Simulation summary

cubic Cu5 Ti1 (F-43m), uniaxially strained by +1.5% along [110] by EAM (force field) → energy relative to the unstrained cell 1.179 meV/atom, uniaxial stress, positive in tension 1.838 GPa
monoclinic O8 Sn1 V3 (P2), biaxial ε∥ = +2.25%, (100) plane by MACE-MPA-0 (machine-learned potential) → energy relative to the unstrained cell 8.139 meV/atom, mean in-plane stress, positive in tension 5.331 GPa
orthorhombic Al1 Ru1 Ti1 (Amm2), uniaxially strained by -3% along [001] by rev-vdW-DF2 → volume 15.3 Å³ per atom
cubic Al1 Fe1 Mn1 W1 (F-43m) by MACE-MPA-0 (machine-learned potential) → longitudinal speed of sound in a polycrystal 5.638 km/s, transverse speed of sound in a polycrystal 2.876 km/s, elastic Debye temperature 410.9 K
wurtzite HgTe by GGA-PBEsol (remark: without LO-TO splitting) → highest zone-center phonon frequency 136 cm⁻¹ [experiment: HgTe (zinc blende, F-43m): highest zone-centre phonon 116 cm⁻¹ (film, 1.5 K, resonant Raman scattering)]
orthorhombic K1 O1 (Cmce) by B1WC → calculated band gap 3.85 eV
orthorhombic B2 In2 N3 Sb1 (Imm2) by HSE → calculated band gap 0.00 eV
monoclinic Al1 Bi2 I1 S4 (C2/m) by PET-MAD-S 1.6 (machine-learned potential) → formation energy -0.73 eV per atom
monoclinic C6 F4 I2 (P21/c) by r2SCAN+D3(BJ) → formation energy -0.60 eV per atom
rock-salt InN (Fm-3m), -2.4% biaxial strain in (001), no Poisson relaxation by GGA-PBEsol → energy relative to the unstrained cell 20.92 meV/atom, mean in-plane stress, positive in tension -11.61 GPa
trigonal Al2 Ca2 S5 (P-3m1) by LDA → volume 21.4 Å³ per atom
Ca8Pd6CuAg (Fmm2), -4.5% biaxial strain in the (100) plane by GGA-PBEsol → calculated band gap 0.00 eV
Cs2N3Br (P4/mbm) by r²SCAN → elastic constant C33 28.41 GPa, elastic constant C44 8.40 GPa, Poisson's ratio (Hill average) 0.273, longitudinal speed of sound in a polycrystal 2.708 km/s, transverse speed of sound in a polycrystal 1.514 km/s, elastic Debye temperature 165.6 K
LuAlSi2 (P-3m1) by GGA-PBEsol → lowest optical phonon at the zone centre (negative if imaginary) 72.62 cm⁻¹
WMoS3Se, sheet, -1% uniaxial strain in its plane, at right angles to a shortest lattice vector by HSE → lowest optical phonon at the zone centre (negative if imaginary) 132.2 cm⁻¹
tetragonal Pd6 Sb1 Te2 (I4mm), biaxial ε∥ = +0.5%, (001) plane by r²SCAN → lattice constant a 4.145 Å, lattice constant c 20.17 Å, density 9.730 g/cm³, mean distance to the nearest neighbour 2.699 Å, shortest distance from Sb to its first shell of neighbours 2.795 Å, longest distance from Sb to its first shell of neighbours 2.931 Å
orthorhombic S1 Te2 Zn3 (C222), ordered P2 structure by HSE → lattice constant a 4.102 Å, lattice constant b 7.266 Å, lattice constant c 9.366 Å, density 5.755 g/cm³, mean distance to the nearest neighbour 2.556 Å
orthorhombic Ir1 V5 (Cmmm), under 4 GPa pressure by r²SCAN → lattice constant a 4.278 Å, lattice constant b 12.46 Å, lattice constant c 2.942 Å, density 9.463 g/cm³, mean distance to the nearest neighbour 2.529 Å, shortest distance from Ir to its first shell of neighbours 2.588 Å
cubic Hg3 Mn1 Se4 (P-43m), biaxial ε∥ = +0.5%, (111) plane by GGA-PBEsol → net magnetic moment 0.62 μB per atom
trigonal Mo3 Se7 Te3 Ti2 (P3m1) by HSE (remark: doubtful: it includes the strain energy of another functional's geometry) → formation energy -0.64 eV per atom
trigonal S7 Sn1 Y4 (P-3m1), under 1 GPa pressure by rev-vdW-DF2 → volume 24.4 Å³ per atom
rhombohedral Ge3 N8 Si3 (R3) by GGA-PBEsol → volume 10.4 Å³ per atom
trigonal Cu2 Ga2 Sn1 (P-3m1), fixed Rh2Ga2Sn cell by LDA → density of states within about 0.2 eV of the Fermi level 0.333 states/eV per atom
tetragonal Al5 Mn2 Mo1 (I4/mmm), uniaxially strained by -3% along [100] by HSEsol (remark: doubtful) → energy relative to the unstrained cell 6.365 meV/atom, uniaxial stress, positive in tension -4.415 GPa